First-principles data

## La3Ta2N5O2 (space group I4/mmm, No. 139)
PBEsol results
average volume per atom: 14.0 Å3/atom

## hexagonal GeO2, -0.75% strain applied along the [1-100] axis
PET-MAD-S 1.6 (machine-learned potential) results
average volume per atom: 13.6 Å3/atom
experiment: unstrained GeO2 (P3121): volume 13.54 Å³/atom (298 K, diffraction)

## Li3AgSc8Ni4 (space group I4/mmm, No. 139)
PET-OMat-S (machine-learned potential) results
average volume per atom: 18.5 Å3/atom

## In4Al3PAs6 (space group R3m)
PBEsol results
average volume per atom: 25.4 Å3/atom

## In4SnTe4 (space group Pa-3, No. 205)
BEEF-vdW results
average volume per atom: 37.1 Å3/atom

## C20H8S2 (space group P21/c, No. 14)
r2SCAN+D3(BJ) results
average volume per atom: 10.5 Å3/atom
experiment: volume 10.75 Å³/atom (173 K, diffraction)

## NiCuGaAl (space group F-43m, No. 216)
PBEsol results
average volume per atom: 12.3 Å3/atom

## Ag3ZrF7 (space group R3m, No. 160)
PET-MAD-S 1.6 (machine-learned potential) results
average volume per atom: 14.1 Å3/atom

## MnFeNi4Ga2 (space group P4/mmm, No. 123), +2% strain applied along the [001] axis
HISS results
remark: doubtful: it relaxed to a cell whose proportions differ from the given one's by over 8%
average volume per atom: 12.2 Å3/atom

## CO2 (space group P42/mnm), at 3 GPa
rVV10 results
average volume per atom: 11.8 Å3/atom
experiment: CO2 (Pa-3) at ambient pressure: volume 14.82 Å³/atom (150 K, diffraction)

## BaAg2AlSe4 (space group I-42m)
r2SCAN+SOC results
average volume per atom: 26.0 Å3/atom

## KRb3Li4Te4 (space group Pmm2, No. 25)
PBEsol+D4 results
average volume per atom: 30.1 Å3/atom

## SrAg2GeS3Se (space group P21, No. 4)
PET-MAD-S 1.6 (machine-learned potential) results
average volume per atom: 23.4 Å3/atom

## Mg6GeO8 (space group Fm-3m, No. 225), (001) plane strained biaxially by -1.6%
HSE06 results
average volume per atom: 9.6 Å3/atom

## Mn5Ni (space group Amm2), +2% uniaxial strain along [010]
MEAM (force field) results
average volume per atom: 12.3 Å3/atom

## VAs (space group I41md)
PBEsol results
average volume per atom: 14.7 Å3/atom

## Nb2Co2GaAs (space group I-42d)
r2SCAN results
average volume per atom: 15.2 Å3/atom

## Ag5Al3 (space group P3m1, No. 156)
HISS results
average volume per atom: 17.0 Å3/atom

## BiBr3 (space group P21/c), +0.5% uniaxial strain along [010]
vdW-DF2 results
average volume per atom: 36.8 Å3/atom
experiment: unstrained BiBr3 (C2/m): volume 36.37 Å³/atom (diffraction)

## CdCoOS (space group P4/nmm, No. 129)
BLYP results
average volume per atom: 17.1 Å3/atom

## CrPt4 (space group I4/m, No. 87)
PBEsol results
remark: not the ground state
average volume per atom: 14.4 Å3/atom

## rock-salt TiC (space group Fm-3m)
MEAM (force field) results
average volume per atom: 10.8 Å3/atom
experiment: volume 10.13 Å³/atom (diffraction)

## CsPH (space group P1)
PBEsol results
average volume per atom: 30.8 Å3/atom

## MnFePd2 (space group I4/mmm, No. 139)
HSE06 results
remark: not the ground state
average volume per atom: 14.9 Å3/atom